Simulation summary

We ran r2SCAN meta-GGA on rhombohedral ZnGa2Se2 (R-3m) and found that its cell volume per atom is 27.2 Å³/atom.

We ran Stillinger-Weber (force field) on zinc-blende cadmium telluride (pressurized to 2 GPa) and found that its cell volume per atom is 32.3 Å³/atom. Experimentally, CdTe (F-43m) at ambient pressure has a volume of 34.01 Å³/atom (diffraction).

When hafnon (hafnium silicate) (biaxially strained by +1% in the (110) plane) is calculated with GGA-PBEsol, the cell volume per atom is 10.9 Å³/atom. As measured, unstrained HfSiO4 (I41/amd) has a volume of 10.73 Å³/atom (diffraction).

When 4H-silicon carbide (pressurized to 10 GPa) is calculated with r2SCAN meta-GGA, the cell volume per atom is 9.9 Å³/atom. Experimentally, SiC (R3m) at ambient pressure has a volume of 10.33 Å³/atom (diffraction).

When tetragonal Ta4WNb (P4/mmm) is calculated with PET-MAD-S 1.6 (machine-learned potential), the cell volume per atom is 17.7 Å³/atom.

When orthorhombic CdZnTe2 (Pmm2) (biaxially strained by +2% in the (001) plane) is calculated with r2SCAN meta-GGA, the cell volume per atom is 32.3 Å³/atom.

We ran PET-OMAD-S (machine-learned potential) on rhombohedral InGaN2 (R3m) (pressurized to 8 GPa) and found that its cell volume per atom is 12.8 Å³/atom.

We ran PET-OMat-S (machine-learned potential) on ilmenite-type zinc metatitanate (biaxially strained by -1.2% in the (0001) plane) and found that its cell volume per atom is 10.6 Å³/atom.

We ran GGA-PBEsol on orthorhombic Na3InP2 (Ibam) (biaxially strained by -3% in the (001) plane) and found that its cell volume per atom is 23.6 Å³/atom. In the lab, unstrained Na3InP2 (P21/c) shows a volume of 22.15 Å³/atom (diffraction).

When Ti2AgGa (Fm-3m) is calculated with PET-MAD-S 1.6 (machine-learned potential), the cell volume per atom is 16.4 Å³/atom.

When Nb2GaC (R3m) is calculated with HSE06 hybrid DFT, the cell volume per atom is 14.2 Å³/atom.

When orthorhombic YAgTiS4 (Imma) is calculated with PET-OMAD-S+D3(BJ) (machine-learned potential), the cell volume per atom is 20.4 Å³/atom.